Within SevenNet-l3i5+D3(BJ) (machine-learned potential), trigonal In$_{2}$Ga$_{4}$PBi$_{5}$ (P3m1) is found to have a mean atomic volume of 31.7 Å3/atom. orthorhombic N (Immm) (at 4.5 GPa) was studied in r²SCAN+D3(BJ), where its theoretical bandgap energy equals 6.68 eV. When N2 (Pa-3) is measured, the optical gap is 8.5 eV (film, 6 K, VUV absorption). Within HSE06, trigonal ordered Sc$_{0.25}$In$_{0.25}$Ga$_{0.5}$N (P3m1) is found to have a theoretical direct band gap of 2.241 eV. Rb2PdF5 (P4/mmm) (+2.4% biaxial strain in the (100) plane, other dimensions held) was studied in r²SCAN+SOC, where its theoretical bandgap energy equals 0.00 eV. Within r2SCAN, Nb4Mn (I4/m) is found to have an electronic DOS in a window of about ±0.2 eV centered on the Fermi energy of 0.875 states/eV per atom. Within HSEsol+SOC, trigonal ordered In$_{0.25}$Ga$_{0.75}$P$_{0.75}$Sb$_{0.25}$ (P3m1) (+0.8% biaxial strain in the (11-20) plane) (remark: doubtful: the gap is so narrow that the bands may be crossed or inverted) is found to have a theoretical bandgap energy of 0.11 eV. chalcopyrite SnZnP$_{2}$ was studied in r2SCAN, where its a equals 5.650 Å, its unit cell dimension c equals 11.33 Å, its ρ$_{calc}$ equals 4.519 g cm⁻³ and its average nearest-neighbor distance equals 2.415 Å. As measured, SnZnP2 (I-42d) has a = 5.65, c = 11.3 Å (chalcopyrite, 298 K) and a density of 4.52 g/cm³ (chalcopyrite, 298 K, X-ray). Within r2SCAN, rhombohedral ordered ZnS$_{0.75}$Te$_{0.25}$ (R3m) (-4.5% uniaxial strain along [0001], other dimensions held) is found to have a theoretical direct band gap of 0.973 eV. rhombohedral ordered ScTe$_{0.5}$S$_{0.5}$ (R3m) was studied in BEEF-vdW (remark: without LO-TO splitting), where its highest Γ-point phonon frequency equals 316 cm^-1. Within PBEsol, monoclinic ordered Ge$_{0.25}$Sn$_{0.125}$Si$_{0.625}$ (Cm) is found to have a ΔH$_{f}$ of 0.16 eV/atom. Within PBEsol, orthorhombic ordered Ga$_{0.25}$In$_{0.5}$Al$_{0.25}$N (Cmmm) (remark: without LO-TO splitting) is found to have a highest Γ-point phonon frequency of 623 cm^-1. Within PBEsol, Ca2Cu2BiAs (P-6m2) is found to have an electronic DOS in a window of about ±0.2 eV centered on the Fermi energy of 0.182 states/eV per atom, a shear modulus (VRH average) of 34.24 GPa, an E$_{Hill}$ of 85.88 GPa, a stiffness matrix element C11 of 137.8 GPa, a stiffness matrix element C12 of 60.18 GPa and a stiffness matrix element C13 of 28.65 GPa. CaF2-type Al$_{2}$Pt was studied in PBEsol, where its electronic DOS in a window of about ±0.2 eV centered on the Fermi energy equals 0.394 states/eV per atom and its Fermi velocity averaged over the Fermi surface equals 9.940 10⁵ m/s. Within PBEsol, Lu2ZnC (P63/mmc) (remark: without LO-TO splitting) is found to have a highest Γ-point phonon frequency of 434 cm^-1. tetragonal Sn$_{4}$CGe$_{3}$ (P-4m2) was studied in r2SCAN, where its theoretical bandgap energy equals 0.00 eV. rhombohedral PbAgP (R3m) was studied in SOGGA, where its stiffness matrix element C33 equals 185.6 GPa, its stiffness matrix element C44 equals 2.57 GPa and its Voigt-Reuss-Hill Poisson ratio ν$_{VRH}$ equals 0.363. rhombohedral ordered ZnS$_{0.5}$Te$_{0.5}$ (R3m) was studied in PBEsol on HSE06 bands+SOC (remark: doubtful), where its μ$_{n}$ (directional avg., T = 300 K) equals 436.7 cm2/V·s, its in-plane (basal) electron mobility at 300 K equals 420.1 cm2/V·s, its electron mobility (∥ c, 300 K) equals 469.8 cm2/V·s, its electron mobility μ$_{n}$ (avg. in strained plane, T = 300 K) equals 444.9 cm2/V·s, its out-of-plane electron mobility at 300 K under in-plane strain equals 420.1 cm2/V·s and its direction-averaged hole drift mobility at 300 K equals 156.2 cm2/V·s. Within HSE06, tetragonal AlMoV$_{4}$ (P4/mmm) is found to have a ΔH$_{f}$ of -0.17 eV/atom. Within PBEsol+DMFT, orthorhombic SnInNi (Ima2) (on the lattice of AgInSn) is found to have a highest long-lived on-site d-electron moment in the paramagnetic (PM) phase of 0.134 μ_B, a largest unscreened (instantaneous) d-shell local moment of 1.003 μ_B and a quasiparticle mass renormalization of 1.365. ε-TiO (+4.5% biaxial strain in the (0001) plane, other dimensions held) was studied in rSCAN, where its electronic DOS in a window of about ±0.2 eV centered on the Fermi energy equals 0.144 states/eV per atom, its E(ε) − E(0) equals 63.75 meV per atom and its mean in-plane stress σ$_{∥}$ (positive = tensile) equals 20.72 GPa. rhombohedral MoNiMn$_{2}$O$_{6}$ (R3) was studied in HSE06 (remark: doubtful), where its maximum spin magnetic moment on a single atom equals 4.136 μ_B. Within LDA, Heusler AlRh$_{2}$Mn is found to have an electronic DOS in a window of about ±0.2 eV centered on the Fermi energy of 0.553 states/eV per atom, a Fermi velocity averaged over the Fermi surface of 1.947 10⁵ m/s, a spin polarisation in the vicinity of the Fermi level of 90.89 % and a maximum spin magnetic moment on a single atom of 3.275 μ_B. Within MACE-MPA-0 (machine-learned potential), Cs3Nb2BiO9 (P-3m1) (remark: without LO-TO splitting) is found to have a highest Γ-point phonon frequency of 642 cm^-1. orthorhombic InAgPdAu (Pmmm) was studied in optB88-vdW, where its ΔH$_{f}$ equals -0.25 eV/atom.